vdW-DF-cx predicts that trigonal GaVCSn [P3m1, No. 156] (cell parameters taken from GaVCGe) has a N(E) within ~0.2 eV of EF of 0.636 states/eV per atom and a Fermi-surface average of vF of 2.732 10⁵ m/s.
In the lab, unstrained GeO2 (P42/mnm) shows a volume of 9.20 Å³/atom (diffraction). rigid-ion Morse (force field) gives tetragonal germania (ε_[110] = -0.75%, uniaxial) a volume per atom of 9.4 A^3/atom.